PtCo3Si4 (R3) was studied in DFT (r2SCAN), where its average volume per atom equals 11 Å3/atom. Within PBE+D3(BJ), ordered W0.5Mo0.5STe (P-6m2) (remark: doubtful: the gap is so narrow that the bands may be crossed or inverted) is found to have a computed band gap Eg of 0.0 eV. Cs2KAsI6 (Fm-3m) was studied in DFT (PBEsol), where its electron effective mass equals 0.35 m₀. Within HSE06@PBE, Ca2SeSO6 (Pmn21) is found to have a computed band gap Eg of 5.8 eV. Within HSEsol, In3GaAs4 (P-43m) is found to have a computed band gap Eg of 0.2 eV. Experimentally, In3GaAs4 (alloy, F-43m) has a band gap of 0.57 eV (13 K, photoluminescence). Within DFT (r2SCAN), CsAu3Se2 (P-3m1) (biaxial ε∥ = -0.75%, (10-10) plane) is found to have a softest optical mode frequency at q = 0 (negative if unstable) of 35.52 1/cm. Within GFN1-xTB (tight binding), InGa2As3 (I-4m2) (+1.6% (001) biaxial strain, out-of-plane dimension fixed) is found to have a softest optical mode frequency at q = 0 (negative if unstable) of 40.91 1/cm. ZrSiO4 (F-43m) (-1% biaxial strain in the (110) plane) was studied in DFT (LDA), where its average volume per atom equals 23 Å3/atom. Experimentally, unstrained ZrSiO4 (I41/amd) has a volume of 10.93 Å³/atom (diffraction). Within DFT (r2SCAN), ordered Sr0.5Ca0.5RuO3 (I-42m) (-2.4% (001) biaxial strain, out-of-plane dimension fixed) is found to have a DOS spin polarization near EF of -96.70 %, a largest local magnetic moment (spin contribution) of 1.417 Bohr magnetons, a strain energy of 19.94 meV/atom and a mean in-plane stress σ∥ (positive = tensile) of -11.36 GPa. WCrO6 (P4/mmm) (at p = 6 GPa) was studied in DFT (PBE), where its computed band gap Eg equals 0.0 eV. MnFe3 (P4/mmm) (biaxial ε∥ = -2%, (110) plane) was studied in DFT (PBE), where its magnetization M equals 1.8 μ_B/atom. Pb3SeTe2 (P-6m2) (in the unit cell of Ca3SeTe2) was studied in GLLB-SC, where its computed band gap Eg equals 0.7 eV. A 2D form of C (under an in-plane biaxial strain of -2.4%) was studied in DFT (r2SCAN), where its strain energy equals 43.39 meV/atom and its average in-plane stress (tensile positive) equals -11.58 N/m. Within SCAN, ordered AlAs0.5Sb0.5 (P3m1) (in the unit cell of Ga2AsSb) is found to have a computed band gap Eg of 0.8 eV. Ti3PtSi4 (Pm) (-3% uniaxial strain parallel to [001]) was studied in DFT (r2SCAN), where its near-Fermi-level density of states (DOS, window half-width ≈ 0.2 eV) equals 0.572 states/eV per atom, its strain energy equals 4.095 meV/atom and its uniaxial tensile stress (negative in compression) equals -2.792 GPa. Within DFT (PBEsol), Y2CdSe4 (P3m1) (at 1.5 GPa) is found to have a computed Eg^dir of 0.525 eV.